Computed values

Within BLYP, wurtzite magnesium telluride in P6_3mc, hexagonal (-2% uniaxial strain along [11-20]) (remark: without LO-TO splitting) is found to have a highest optical phonon frequency at Γ of 250 cm⁻¹. Cd1 S1 Te3 Zn3 in R3m, rhombohedral was studied in DFT-PBEsol (remark: without LO-TO splitting), where its highest optical phonon frequency at Γ equals 258 cm⁻¹. C3 Si2 in I-4m2, tetragonal was studied in DFT-PBEsol (remark: without LO-TO splitting), where its highest optical phonon frequency at Γ equals 1008 cm⁻¹. As1 Hg1 I3 Zn2 in Pm, monoclinic (+2.4% biaxial strain in the (010) plane) was studied in DFT-HSE06 (remark: without LO-TO splitting), where its highest optical phonon frequency at Γ equals 252 cm⁻¹. Within DFT-r2SCAN, Mo2 V1 in I4/mmm, tetragonal (remark: without LO-TO splitting) is found to have a highest optical phonon frequency at Γ of 305 cm⁻¹. Within DFT-r2SCAN, Na2TlInBr4 in P2/m (+3% uniaxial strain along [100], other dimensions held) (remark: without LO-TO splitting) is found to have a highest optical phonon frequency at Γ of 145 cm⁻¹. Within DFT-PBEsol, LaAlGe in I41md (on the lattice of LaNiGe) (remark: without LO-TO splitting) is found to have a highest optical phonon frequency at Γ of 425 cm⁻¹. Experiment gives unstrained LaAlGe (body-centred tetragonal, I41md) a highest zone-centre phonon of 353 cm⁻¹ (single crystal, 300 K, polarised Raman). Within DFT-PBEsol, Ni1 Ru1 Sc2 in P4/mmm, tetragonal (at 10 GPa) (remark: without LO-TO splitting) is found to have a highest optical phonon frequency at Γ of 351 cm⁻¹. Within DFT-r2SCAN, Ag1 Bi3 O6 in P2/m, monoclinic (on the lattice of CuBi3O6) (remark: without LO-TO splitting) is found to have a highest optical phonon frequency at Γ of 602 cm⁻¹. Within SG4, cadmium sulfide in R3m, rhombohedral (remark: without LO-TO splitting) is found to have a highest optical phonon frequency at Γ of 294 cm⁻¹. In experiments on CdS (F-43m), the highest zone-centre phonon is 246 cm⁻¹ (film, 4.1 nm, 100 K, in situ resonant Raman). scheelite-type scandium vanadate (+2% biaxial strain in the (110) plane) was studied in DFT-r2SCAN (remark: without LO-TO splitting), where its highest optical phonon frequency at Γ equals 853 cm⁻¹. Experiment gives unstrained ScVO4 (I41/a) a highest zone-centre phonon of 826.1 cm⁻¹ (powder, Raman). C2 Mo1 N2 Nb3 in P3m1, trigonal was studied in DFT-PBEsol (remark: without LO-TO splitting), where its highest optical phonon frequency at Γ equals 716 cm⁻¹. cubic lanthanum ferrite was studied in PET-OMat-S (machine-learned potential) (remark: without LO-TO splitting), where its highest optical phonon frequency at Γ equals 612 cm⁻¹. When LaFeO3 (Pnma) is measured, the highest zone-centre phonon is 641.9 cm⁻¹ (powder, 80 K, Raman). Within DFT-r2SCAN, Cl2 Cs1 In1 in R-3m, rhombohedral (remark: without LO-TO splitting) is found to have a highest optical phonon frequency at Γ of 137 cm⁻¹. Within PET-OMat-S (machine-learned potential), aluminum monoxycarbide in I-42d, tetragonal (remark: without LO-TO splitting) is found to have a highest optical phonon frequency at Γ of 786 cm⁻¹. Within vdW-DF2, Ag2 Cd1 Ge1 Se3 Te1 in Cm, monoclinic (+0.8% biaxial strain in the (010) plane) (remark: without LO-TO splitting) is found to have a highest optical phonon frequency at Γ of 212 cm⁻¹. Cd3 Mg1 Te4 in R3m, rhombohedral was studied in DFT-PBEsol (remark: without LO-TO splitting), where its highest optical phonon frequency at Γ equals 259 cm⁻¹. Within DFT-PBEsol, B1 Ga5 P6 in Pmm2, orthorhombic (remark: without LO-TO splitting) is found to have a highest optical phonon frequency at Γ of 666 cm⁻¹. F6 Ga1 Rh1 in R-3, rhombohedral (on the lattice of InRhF6) was studied in DFT-r2SCAN (remark: without LO-TO splitting), where its highest optical phonon frequency at Γ equals 615 cm⁻¹. MoSi2-type Ti2Pd in I4/mmm was studied in EAM (force field) (remark: without LO-TO splitting), where its highest optical phonon frequency at Γ equals 252 cm⁻¹. Within HSE06+D3, Al1 Cl6 Y1 in C2, monoclinic (remark: without LO-TO splitting) is found to have a highest optical phonon frequency at Γ of 369 cm⁻¹. I4 Li1 Na2 Tl1 in Cmmm, orthorhombic (+1% biaxial strain in the (010) plane, other dimensions held) was studied in DFT (LDA) (remark: without LO-TO splitting), where its highest optical phonon frequency at Γ equals 204 cm⁻¹. Ag3 Al1 Sn2 Sr6 in C2, monoclinic (-1% uniaxial strain along [001]) was studied in SevenNet-0 (machine-learned potential) (remark: without LO-TO splitting), where its highest optical phonon frequency at Γ equals 211 cm⁻¹. Ge1 S2 Sn1 in Cm, monoclinic was studied in DFT-PBEsol (remark: without LO-TO splitting), where its highest optical phonon frequency at Γ equals 236 cm⁻¹. Hf1 I8 Th1 in I-4m2, tetragonal was studied in DFT-r2SCAN (remark: without LO-TO splitting), where its highest optical phonon frequency at Γ equals 158 cm⁻¹. strontium hexafluorogermanate in R-3m, rhombohedral was studied in DFT-r2SCAN (remark: without LO-TO splitting), where its highest optical phonon frequency at Γ equals 642 cm⁻¹. Within DFT-HSE06, Pt1 Si3 Sr1 in I4mm, tetragonal (remark: without LO-TO splitting) is found to have a highest optical phonon frequency at Γ of 388 cm⁻¹. Within DFT-r2SCAN, LaThN2I in P21/m (remark: without LO-TO splitting) is found to have a highest optical phonon frequency at Γ of 601 cm⁻¹. Ag1 Al3 Co2 in P4/mmm, tetragonal was studied in DFT-PBEsol (remark: without LO-TO splitting), where its highest optical phonon frequency at Γ equals 374 cm⁻¹. Within DFT-PBEsol, Br6 In1 K2 Tl3 in C2, monoclinic (+1.5% biaxial strain in the (001) plane) (remark: without LO-TO splitting) is found to have a highest optical phonon frequency at Γ of 120 cm⁻¹. Within DFT-PBEsol, Al2 Ga1 N4 Sc1 in P3m1, trigonal (at 1.5 GPa) (remark: without LO-TO splitting) is found to have a highest optical phonon frequency at Γ of 766 cm⁻¹. Within DFT-PBEsol, Ag2 Cd1 Ge1 Se2 Te2 in C2, monoclinic (+1.5% biaxial strain in the (100) plane) (remark: without LO-TO splitting) is found to have a highest optical phonon frequency at Γ of 244 cm⁻¹.